Crystal & Symmetry & System & Method & Remark & Result & measured \\
\hline
Li₄BrCl₃ & Pm-3m, no. 221 & - & PET-OMAD-S (machine-learned potential) & - & volume 17.2 A^3/atom & - \\
zinc-blende silicon carbide & - & - & GLLB-SC & - & hole effective mass (harmonic mean over directions) 0.469 mₑ & hole mass 0.45 m_e (3C) \\
LaB₆ (lanthanum hexaboride) & Pm-3m, no. 221 & at 5 GPa & PBEsol & - & calculated energy gap 0.00 eV & - \\
ScAl2N3 & P3m1 & - & PBEsol on HSE06 bands+SOC & - & μ_n (directional avg., T = 300 K) 62.91 cm² V⁻¹ s⁻¹; basal-plane electron mobility at 300 K 50.65 cm² V⁻¹ s⁻¹; c-axis electron mobility at 300 K 87.44 cm² V⁻¹ s⁻¹; direction-averaged hole drift mobility at 300 K 13.79 cm² V⁻¹ s⁻¹; μ_h,ab (300 K) 10.38 cm² V⁻¹ s⁻¹; μ_h along c at 300 K 20.62 cm² V⁻¹ s⁻¹ & - \\
Ru2GeTa & P4/mmm & - & r²SCAN & - & magnetization M 0.19 Bohr magnetons per atom & - \\
CdZnSe₂ & R3m, no. 160 & - & PBE & - & lowest zone-center optical phonon frequency (negative if imaginary) 42.77 1/cm & - \\
VNbC₂ & P-6m2, no. 187 & - & PBEsol & - & K_0 250 GPa & - \\
W₃Ag & Pm-3m, no. 221 & - & PBEsol & without LO-TO splitting & maximum zone-center phonon frequency (no LO-TO splitting) 214 1/cm & - \\
InAl₂PAs₂ & I-4m2, no. 119 & - & GW (G₀W₀@PBE) & - & calculated E_g^dir 1.971 eV & - \\
zinc-blende CdTe & F-43m & - & PBE+D3(BJ) & - & average electron effective mass 0.06 mₑ & electron mass 0.096 m_e (298 K, density-of-states) \\
zinc-blende ZnO & - & - & PET-OMat-S (machine-learned potential) & - & κ_l,avg (300 K) 51.49 W/mK; average lattice thermal conductivity of the isotopically pure crystal at 300 K 56.70 W/mK & ZnO (wurtzite, P63mc): thermal conductivity 60 W/(m K) (300 K) \\
AuCuGe₂ & P-3m1, no. 164 & - & PBEsol & - & volume 17.0 A^3/atom & - \\
BaCO3 & R3m & +4.5% uniaxial strain along [0001] & PBEsol & - & K_0 49 GPa & BaCO3 (witherite, Pnma): bulk modulus 50 GPa (isothermal, pressure derivative assumed 4, DAC compression) \\
AgGaTe2 & I-42d & - & PET-OMAD-S (machine-learned potential) & - & K_0 46 GPa & bulk modulus 41.21 GPa (powder) \\
HfSnO4 & I41/amd & - & PBEsol & - & formation enthalpy -2.46 eV/atom & - \\
LiGa & Fd-3m & - & PBE & without LO-TO splitting & maximum zone-center phonon frequency (no LO-TO splitting) 343 1/cm & - \\
B2 ScAg & Pm-3m, no. 221 & +3% uniaxial strain along [001] & PET-OMAD-S (machine-learned potential) & without LO-TO splitting & maximum zone-center phonon frequency (no LO-TO splitting) 171 1/cm & - \\
α-MoB2 & P6/mmm & at 8 GPa & PBEsol & - & lowest zone-center optical phonon frequency (negative if imaginary) 314.9 1/cm & - \\
sphalerite zinc selenide & - & +1% biaxial strain in the (111) plane & LAK & - & elastic strain energy 2.375 meV atom⁻¹; avg. in-plane stress (+ = tension) 1.622 GPa & - \\
CuAl3 & R-3m & - & PBEsol & - & volumetric mass density 4.047 g/cm^3; mean nearest-neighbor separation 2.632 Å; unit cell dimension a 2.829 Å; lattice parameter c 25.67 Å; mean Cu-site bond distance (CN = 6) 2.570 Å & - \\
C (carbon) & R-3m, no. 166 & +2.4% biaxial strain in the (0001) plane, other dimensions held & LDA & - & elastic strain energy 36.85 meV atom⁻¹; avg. in-plane stress (+ = tension) 27.29 GPa & - \\
GaAlO3 & R3m & +1.5% biaxial strain in the (0001) plane & HSE06@PBE & - & calculated energy gap 4.02 eV & GaAlO3 (alloy, R-3c): band gap 6.45 eV (film, XPS energy-loss onset) \\
LiZnPS₄ (lithium zinc thiophosphate) & I-4, no. 82 & - & PBE & - & calculated energy gap 2.66 eV & band gap 3.38 eV (powder, optical gap) \\
InGa₂PAs₂ & I-4m2, no. 119 & - & PET-OMat-S (machine-learned potential) & without LO-TO splitting & maximum zone-center phonon frequency (no LO-TO splitting) 321 1/cm & - \\